| formula | space group | system | theory | remark | calculated lowest direct bandgap [eV] | experiment |
|---|---|---|---|---|---|---|
| 2H-MoTe2 | - | sheared by +4.5% between the [11-20] and [0001] axes | DD-r2SCANH | - | 1.308 | MoTe2 (P63/mmc): smallest direct gap 1.06 eV (roughly, as the A exciton's energy, at an unstated temperature, by spectroscopic ellipsometry, on exfoliated multilayer flakes) |
| Cd5S2Se3 | I4/mmm | under uniaxial strain of -3.6% in the [001] direction | HSE06 hybrid DFT | - | 1.274 | - |
| Pb4Sn4S2Te5Se | P2/m | - | LC-ωPBE | doubtful | 3.766 | - |
| LaAuO3 | Ama2 | at the lattice parameters of LaCuO3 | WC | - | 2.056 | - |
| Sc5AgSeS7 | R3m | - | DD-r2SCANH | - | 2.595 | - |
| SrCaNI | R-3m | - | DFT (PBEsol) | - | 2.064 | - |
| C10H14O4Pd | P-1 | - | HSE06 hybrid DFT | - | 3.751 | - |
| W3S2Se2Te2 | P3m1 | at 0.5 GPa | CAM-B3LYP | doubtful: the step to a band edge, which was taken from another method's bands, may not hold here | 4.560 | - |